formula  space group  theory  volume [Å³/atom]  experiment
TlWH₂Cl₈  P-1  r2SCAN+U+rVV10  23.0  -
MgNiIr4Ga2  P4/mmm  r²SCAN  13.6  -
MgPdTi₆S₁₂  C2/m  r²SCAN  18.5  -
Zr₃Cu₂Zn₃  P-62m  r²SCAN  17.2  -
C₅H₅N₃O  P2₁/c  r2SCAN+rVV10  9.1  volume 10.52 Å³/atom (296 K, diffraction)
Y4CoSn8  Pmm2  r²SCAN  25.0  -
Rb₃K₂AgI₆  C2/m  r2SCAN+rVV10  42.4  -
CuCoCrO₄  P4₁22  r2SCAN+U  10.2  -